Computed values

formula & space group & system & expt. & functional & result \\
\hline
Co-Ni-Sn compound CoNiSn$_4$ & P4/mmm & Ni-site Fe ($\mathrm{Fe_{Ni}}$), 1 in every 4 substituted & - & DFT (PBEsol) & a 4.341 Å; c lattice constant 6.141 Å; ⟨d$_{NN}$⟩ (dopant site, 8-fold coordination) 2.643 Å; ΔV/V (per-atom volumes) -0.182 % \\
Al$_2$Hf$_6$CN & C2/m & - & - & DFT (PBEsol) & a 11.32 Å; cell parameter along the b axis 3.307 Å; c lattice constant 8.898 Å; density 11.47 g/cm³; nearest-neighbor distance averaged over all atoms 2.364 Å; cell angle beta (conventional cell) 90.17 deg \\
HfTiN$_2$ (hafnium titanium nitride) & P2/m & - & - & DFT (PBE) & a 4.412 Å; cell parameter along the b axis 4.417 Å; c lattice constant 6.979 Å \\
caesium silver indium chloride double perovskite & - & - & a = 10.481 Å (cubic double perovskite (elpasolite), powder XRD) & DFT (PBE) & a 10.65 Å \\